Calculated properties

Compound & Space group & System & lab value & Functional & Remark & Result \\
\hline
trigonal Ba3NiSb2O9 & P-3m1 & - & - & DFT-r2SCAN & - & largest local spin magnetic moment μ_spin 1.710 μB \\
(010)-oriented monoclinic Zr2Ta3Ge4 surface & P21/c & 13.9-Å-thick slab & - & HSE12 & - & workfunction 3.59 eV \\
D019 Ti3Sn & - & - & - & DFT-PBEsol & - & V/N 17.4 A^3/atom \\
Ca2Pd2Bi & - & (100) film, about 8 Å thick (on the ordered crystal's own axes), with Ba for the outermost Ca & - & DFT-PBEsol & - & mean nearest-neighbour distance 2.862 Å; distance between the outermost atomic planes 7.018 Å; nearest-neighbor distance between a substituted site and the rest of the film 3.098 Å \\
tetradymite-type Bi2Te2Se & R-3m & I substituting for Se, 1 in 7 & - & DFT (LDA) & doubtful & energy of substitution 0.02 eV \\
orthorhombic Au4Si & C2221 & germanium dopant on a silicon site, substitution level 1/6 & - & DFT-r2SCAN & - & energy of substitution 0.44 eV \\
HgZn3S3Te & P3m1 & (11-20) surface, 10.0 Å film & - & DFT-PBEsol & - & CBM depth below vacuum 4.19 eV \\
(001)-oriented monoclinic Mg6Pt5Ag surface & P2/m & 13.7-Å-thick slab & - & DFT-HSE06 & - & workfunction 4.23 eV \\
(110)-oriented tetragonal aluminum surface & I4/mmm & 22.0-Å-thick slab & Al (fcc, Fm-3m): work function 4.06 eV ((110) face) & DFT-r2SCAN & - & workfunction 4.39 eV \\
trigonal Hf4ZrS8Te2 & P3m1 & arsenic dopant on a sulfur site (site 2 of 8), substitution level 1/24 & - & r²SCAN+D3(BJ) & - & energy of substitution 3.01 eV \\
(010)-oriented orthorhombic Au3Cu2In surface & Cmmm & 19.4-Å-thick slab & - & DFT-PBEsol & - & DOS within ~0.2 eV of EF 0.316 states/eV per atom \\
tetragonal Hf4TaNb3N4 & I4mm & - & - & MACE-MPA-0 (machine-learned potential) & - & Hill shear modulus 97.26 GPa; Young's modulus E in the Hill approximation 257.8 GPa; ω_max(Γ) of the simulation cell 576.6 cm-1; HfNbN–HfTaN mixing energy (P4/nmm endmembers as reference) 0.787 meV/atom; Voigt-Reuss-Hill Poisson ratio ν_VRH 0.326; longitudinal sound velocity vl (polycrystalline) 5.549 km s⁻¹ \\